CoGeO3 (cobalt metagermanate) (space group Cmcm); r²SCAN (remark: not the ground state); cell volume per atom: 9.4 A^3/atom; vs experimental value: CoGeO3 (C2/c): volume = 11.11 Å³/atom (diffraction)
La4Al2O (space group I4/mmm), [110]–[001] shear strain: +1.2%; HISS; theoretical band gap: 0.00 eV
Mo5V3 (space group Cmmm); LAK; near-Fermi-level density of states (DOS, window half-width ≈ 0.2 eV): 0.516 states/eV per atom
MgRuCo2C (space group P4/mmm), biaxial ε∥ = -1.5%, (001) plane; r²SCAN (remark: doubtful); strain energy Es: 7.071 meV/atom; ⟨σ∥⟩ (tension positive): -6.757 GPa